Relaxed structures from a DFT study of As on O's site in HfO2 (P21/c); threefold O site, As relaxed off the site, like an interstitial beside a vacancy

They can include metastable forms, forms that only their symmetry keeps from distorting, and reference structures, such as a clean host or a free molecule. Many lattices were held, and may come from another functional.

A supercell with the defect (1 As, 24 Hf and 47 O atoms, charge +1), relaxed in r2SCAN:
72
Lattice="5.95 -5.1583 -5.2013 5.95 5.1583 -5.2013 9.3195 0 5.1823" pbc="T T T"
Hf 12.738 0.173 -8.944
O 11.303 1.379 -7.904
O 11.788 -1.289 -7.66
O 8.45 0.869 -6.961
Hf 15.568 -0.273 -6.708
Hf 10.176 -0.215 -6.659
Hf 7.232 -2.767 -6.28
Hf 7.27 2.367 -6.281
O 8.947 -1.727 -6.018
O 8.952 3.48 -5.963
As 13.312 0.328 -5.822
O 16.008 1.247 -5.319
O 10.648 1.318 -5.259
O 11.163 -1.346 -5.063
O 16.469 -1.277 -5.097
O 6.199 -1.243 -5.102
O 6.193 3.92 -5.099
O 13.093 1.755 -4.452
O 7.926 -3.423 -4.322
O 7.926 1.806 -4.319
Hf 14.832 -2.391 -4.159
Hf 9.662 -2.398 -4.106
Hf 9.664 2.797 -4.069
Hf 11.865 0.114 -3.684
Hf 6.82 0.223 -3.695
Hf 17.076 0.216 -3.672
O 8.552 -0.816 -3.454
O 13.606 -0.978 -3.359
O 18.799 -0.842 -3.396
O 8.568 4.426 -3.32
O 15.462 1.322 -2.758
O 10.382 -3.865 -2.713
O 10.322 1.287 -2.689
O 5.25 1.372 -2.708
O 10.977 3.729 -2.559
O 10.829 -1.36 -2.491
O 15.969 -1.323 -2.527
O 5.701 -1.249 -2.528
O 12.693 0.849 -1.864
O 12.654 -4.324 -1.818
O 7.486 0.741 -1.753
O 2.432 0.875 -1.779
Hf 14.403 -0.222 -1.562
Hf 4.131 -0.153 -1.52
Hf 9.255 -0.232 -1.534
Hf 11.546 -2.776 -1.093
Hf 6.216 -2.6 -1.088
Hf 6.432 2.339 -1.1
Hf 11.531 2.281 -1.105
O 8.301 3.2 -0.973
O 8.118 -1.827 -0.912
O 13.217 -1.688 -0.795
O 13.227 3.417 -0.841
O 14.991 -3.919 -0.145
O 4.824 1.243 -0.107
O 9.956 1.201 -0.108
O 15.022 1.254 -0.148
O 10.413 -1.267 0.088
O 5.291 -1.215 0.102
O 12.283 -3.438 0.811
O 7.147 1.731 0.786
O 12.255 1.691 0.79
Hf 8.915 -2.36 1.047
Hf 13.949 -2.336 1.062
Hf 13.94 2.786 1.055
Hf 6.01 0.231 1.47
Hf 11.044 0.209 1.504
O 7.725 -0.857 1.712
O 12.739 -0.864 1.791
O 9.475 1.334 2.465
O 9.994 -1.338 2.691
Hf 8.421 -0.223 3.648

A supercell with the defect (1 As, 48 Hf and 95 O atoms, charge +1), relaxed in r2SCAN:
144
Lattice="-4.2297 10.3166 -5.1886 -4.2297 -10.3166 -5.1886 -6.8102 0 10.3962" pbc="T T T"
Hf -7.603 0.177 -8.912
O -9.052 1.385 -7.89
O -8.586 -1.302 -7.644
O -6.888 -4.403 -6.947
Hf -10.194 -0.213 -6.656
Hf -7.978 -2.836 -6.269
Hf -8.192 2.566 -6.267
O -6.132 -1.945 -6.14
O -6.302 3.384 -6.077
As -7.037 0.327 -5.797
O -4.477 -9.084 -5.296
O -4.448 -3.946 -5.285
O -9.687 1.305 -5.254
O -4.356 1.266 -5.307
O -4.481 6.408 -5.301
O -9.19 -1.35 -5.039
O -7.273 -3.439 -4.385
O -7.258 1.767 -4.441
O -7.275 6.898 -4.369
Hf -5.571 -7.504 -4.127
Hf -10.694 -2.39 -4.086
Hf -5.546 -2.388 -4.13
Hf -5.496 2.825 -4.131
Hf -5.558 7.943 -4.106
Hf -8.466 -4.941 -3.688
Hf -3.341 -4.938 -3.679
Hf -8.486 0.125 -3.652
Hf -3.305 0.228 -3.662
Hf -8.435 5.395 -3.656
Hf -3.333 5.37 -3.675
O -6.743 -5.997 -3.42
O -11.825 -0.862 -3.37
O -6.714 4.291 -3.44
O -6.76 -0.97 -3.325
O -10.02 -3.827 -2.687
O -4.92 -3.799 -2.707
O -10.022 1.322 -2.672
O -4.916 1.336 -2.735
O -4.906 6.502 -2.701
O -4.472 -6.401 -2.513
O -9.526 -1.328 -2.457
O -4.398 -1.309 -2.498
O -9.497 3.823 -2.479
O -4.415 3.823 -2.509
O -7.731 -4.266 -1.791
O -2.627 -4.316 -1.772
O -2.612 0.841 -1.775
O -7.677 0.882 -1.831
O -7.692 6.013 -1.787
O -12.812 0.842 -1.729
Hf -6.047 -5.306 -1.523
Hf -11.087 -0.205 -1.482
Hf -5.978 -0.226 -1.517
Hf -5.979 4.935 -1.52
Hf -3.776 -2.777 -1.087
Hf -8.856 2.36 -1.085
Hf -3.78 2.358 -1.085
Hf -8.874 7.517 -1.074
Hf -8.882 -2.769 -1.047
O -7.146 -6.863 -0.807
O -12.254 -1.713 -0.753
O -7.167 -1.693 -0.764
O -2.04 -1.735 -0.816
O -12.225 3.399 -0.787
O -7.141 3.441 -0.811
O -2.04 3.4 -0.834
O -7.183 8.606 -0.811
O -10.447 -3.883 -0.08
O -5.345 -3.888 -0.108
O -5.33 1.244 -0.111
O -10.42 1.256 -0.088
O -10.443 6.394 -0.095
O -5.354 6.368 -0.103
O -9.912 -6.387 0.114
O -4.883 -6.366 0.127
O -4.83 -1.25 0.109
O -9.947 -1.236 0.119
O -9.927 3.898 0.121
O -4.833 3.891 0.097
O -8.166 -8.573 0.849
O -8.13 -3.431 0.834
O -8.101 1.717 0.8
O -3.033 1.721 0.811
O -8.159 6.857 0.809
O -13.244 -3.393 0.876
O -13.244 1.735 0.926
Hf -6.447 -7.534 1.12
Hf -11.515 -2.355 1.119
Hf -6.401 -2.36 1.09
Hf -11.497 2.782 1.101
Hf -6.393 2.795 1.081
Hf -9.297 -4.941 1.529
Hf -9.238 0.213 1.49
Hf -4.188 0.211 1.527
Hf -9.3 5.35 1.528
O -7.582 -6.004 1.806
O -7.538 -0.838 1.79
O -2.436 -0.833 1.8
O -12.651 4.325 1.773
O -7.572 4.294 1.797
O -12.632 -0.757 1.886
O -10.871 -3.853 2.512
O -5.773 -3.835 2.5
O -10.819 1.3 2.499
O -5.753 1.331 2.493
O -10.857 6.472 2.505
O -10.355 -6.503 2.724
O -10.235 -1.422 2.665
O -5.259 -1.332 2.709
O -10.367 3.809 2.713
O -5.266 3.835 2.703
O -10.359 8.971 2.73
O -8.558 -4.348 3.438
O -8.56 0.827 3.428
O -3.447 0.868 3.414
O -8.559 6.007 3.435
Hf -11.926 -5.381 3.684
Hf -6.829 -5.394 3.695
Hf -11.596 -0.26 3.702
Hf -6.822 -0.222 3.693
Hf -11.942 4.943 3.672
Hf -6.822 4.958 3.685
Hf -9.732 -7.948 4.143
Hf -9.677 -2.854 4.134
Hf -9.658 2.389 4.121
Hf -4.628 2.368 4.114
Hf -9.723 7.508 4.129
O -7.973 -1.753 4.38
O -7.963 3.434 4.386
O -6.197 1.251 5.089
O -10.792 -6.425 5.318
O -10.721 -1.266 5.317
O -5.696 -1.25 5.316
O -10.799 3.92 5.294
O -10.789 9.071 5.323
O -8.976 -3.427 6.038
O -8.952 1.754 6.041
Hf -7.251 -2.375 6.285
Hf -7.236 2.798 6.29
Hf -5.074 0.211 6.729
O -8.405 -0.843 6.977
O -8.411 4.325 6.959
O -6.628 1.325 7.699
Hf -7.697 -0.218 8.871

A supercell with the defect (1 As, 24 Hf and 47 O atoms, charge +1), relaxed in HSE06:
72
Lattice="5.9533 -5.1465 -5.1997 5.9533 5.1465 -5.1997 9.3196 0 5.1751" pbc="T T T"
Hf 12.749 0.172 -8.943
O 11.324 1.38 -7.907
O 11.794 -1.282 -7.657
O 8.471 0.881 -6.973
Hf 15.575 -0.275 -6.706
Hf 10.188 -0.213 -6.66
Hf 7.243 -2.759 -6.277
Hf 7.282 2.363 -6.279
O 8.949 -1.709 -6.004
O 8.952 3.489 -5.948
As 13.318 0.33 -5.818
O 16.021 1.243 -5.322
O 10.666 1.322 -5.262
O 11.167 -1.34 -5.064
O 16.476 -1.276 -5.098
O 6.198 -1.241 -5.1
O 6.193 3.91 -5.096
O 13.108 1.742 -4.468
O 7.943 -3.427 -4.335
O 7.944 1.791 -4.333
Hf 14.841 -2.385 -4.164
Hf 9.67 -2.392 -4.11
Hf 9.672 2.793 -4.073
Hf 11.875 0.115 -3.686
Hf 6.829 0.224 -3.695
Hf 17.088 0.216 -3.674
O 13.613 -0.977 -3.36
O 18.804 -0.85 -3.388
O 8.552 -0.828 -3.442
O 8.569 4.41 -3.307
O 15.481 1.32 -2.763
O 10.394 -3.858 -2.714
O 10.336 1.283 -2.693
O 5.265 1.369 -2.712
O 10.977 3.723 -2.56
O 10.831 -1.355 -2.495
O 15.971 -1.317 -2.53
O 5.699 -1.243 -2.527
O 12.709 0.859 -1.882
O 12.669 -4.303 -1.832
O 7.5 0.751 -1.768
O 2.449 0.89 -1.794
Hf 14.409 -0.219 -1.57
Hf 4.136 -0.151 -1.524
Hf 9.262 -0.231 -1.54
Hf 11.553 -2.771 -1.095
Hf 6.222 -2.591 -1.088
Hf 6.441 2.335 -1.1
Hf 11.541 2.276 -1.107
O 8.305 3.199 -0.962
O 8.118 -1.811 -0.901
O 13.216 -1.671 -0.792
O 13.228 3.42 -0.835
O 15.007 -3.908 -0.153
O 15.039 1.254 -0.156
O 4.839 1.243 -0.111
O 9.972 1.2 -0.113
O 10.413 -1.265 0.084
O 5.29 -1.212 0.101
O 12.297 -3.442 0.79
O 7.159 1.718 0.774
O 12.273 1.673 0.77
Hf 8.919 -2.353 1.042
Hf 13.946 2.78 1.045
Hf 13.953 -2.329 1.053
Hf 6.016 0.232 1.47
Hf 11.052 0.21 1.5
O 7.724 -0.864 1.72
O 12.737 -0.875 1.798
O 9.49 1.33 2.458
O 9.993 -1.331 2.686
Hf 8.425 -0.221 3.639

A supercell with the defect (1 As, 24 Hf and 47 O atoms, charge +1), relaxed in PBEsol:
72
Lattice="5.9388 -5.1564 -5.1834 5.9388 5.1564 -5.1834 9.2859 0 5.1461" pbc="T T T"
Hf 12.716 0.181 -8.908
O 11.277 1.377 -7.87
O 11.765 -1.298 -7.653
O 8.432 0.851 -6.923
Hf 15.549 -0.261 -6.707
Hf 10.168 -0.218 -6.642
Hf 7.219 -2.773 -6.258
Hf 7.256 2.361 -6.26
O 8.943 -1.742 -6.015
O 8.951 3.454 -5.964
As 13.294 0.283 -5.8
O 15.966 1.251 -5.31
O 10.63 1.308 -5.238
O 11.151 -1.347 -5.059
O 16.437 -1.273 -5.1
O 6.199 -1.237 -5.093
O 6.195 3.923 -5.091
O 13.053 1.765 -4.44
O 7.903 -3.402 -4.299
O 7.904 1.821 -4.295
Hf 14.806 -2.376 -4.156
Hf 9.646 -2.388 -4.098
Hf 9.651 2.802 -4.063
Hf 11.83 0.127 -3.676
Hf 6.804 0.23 -3.685
Hf 17.031 0.222 -3.676
O 8.544 -0.795 -3.462
O 13.573 -0.967 -3.365
O 18.759 -0.822 -3.418
O 8.567 4.439 -3.334
O 15.419 1.323 -2.757
O 10.363 -3.851 -2.712
O 10.293 1.294 -2.68
O 5.235 1.368 -2.694
O 10.962 3.727 -2.568
O 10.805 -1.357 -2.498
O 5.702 -1.254 -2.528
O 15.934 -1.323 -2.544
O 12.657 0.837 -1.854
O 12.615 -4.339 -1.81
O 2.421 0.852 -1.755
O 7.466 0.734 -1.739
Hf 14.374 -0.225 -1.571
Hf 4.134 -0.163 -1.519
Hf 9.236 -0.235 -1.535
Hf 11.516 -2.775 -1.103
Hf 6.204 -2.617 -1.087
Hf 6.405 2.335 -1.101
Hf 11.497 2.281 -1.11
O 8.263 3.222 -0.992
O 8.108 -1.848 -0.936
O 13.202 3.404 -0.863
O 13.195 -1.703 -0.82
O 14.945 -3.918 -0.152
O 14.976 1.254 -0.156
O 4.81 1.241 -0.105
O 9.918 1.209 -0.116
O 10.39 -1.258 0.065
O 5.285 -1.215 0.087
O 12.239 -3.416 0.807
O 7.131 1.745 0.783
O 12.213 1.71 0.79
Hf 8.892 -2.361 1.025
Hf 13.919 -2.33 1.041
Hf 13.91 2.793 1.033
Hf 5.998 0.238 1.452
Hf 11.008 0.215 1.485
O 7.714 -0.844 1.681
O 12.714 -0.845 1.75
O 9.444 1.34 2.45
O 9.972 -1.341 2.656
Hf 8.405 -0.229 3.62
